First-principles data

Within DFT (PBEsol), Ga3AlO6 [Cm] (+1% biaxial strain in the (100) plane) is found to have a calculated band gap of 2.28 eV. In the lab, Al0.5Ga1.5O3 (alloy, monoclinic beta, C2/m) shows a band gap of 5.15 eV (film, XPS energy loss onset). YGaAlN₃ [Cm, #8] (+1.5% uniaxial strain along [001], other dimensions held) was studied in HSE06@PBE, where its calculated band gap equals 3.83 eV. HfO2 [Pbca] (at 8 GPa) was studied in DFT (PBE), where its calculated band gap equals 4.14 eV. Measurements on HfO2 (monoclinic, P21/c) at ambient pressure find a band gap of 5.7 eV. Within optB88-vdW, Nb₂AsP [Imm2, #44] (-1.5% uniaxial strain along [010]) is found to have a calculated band gap of 0.00 eV. Within PBEsol+D3(BJ)+SOC, antifluorite Mg2Ge [Fm-3m] (at 3 GPa) is found to have a calculated band gap of 0.00 eV. In the lab, Mg2Ge (Fm-3m) at ambient pressure shows a band gap of 0.57 eV (optical indirect gap). InGa₂N₃ [Cm, #8] was studied in HSE06@PBE, where its calculated band gap equals 1.68 eV. Within DFT (PBE), Ti₄CrFe₂Pt [R3m, #160] is found to have a calculated band gap of 0.00 eV. Within hybrid DFT (HSE06), B₂AlAsSb₂ [P3m1, #156] is found to have a calculated band gap of 1.24 eV.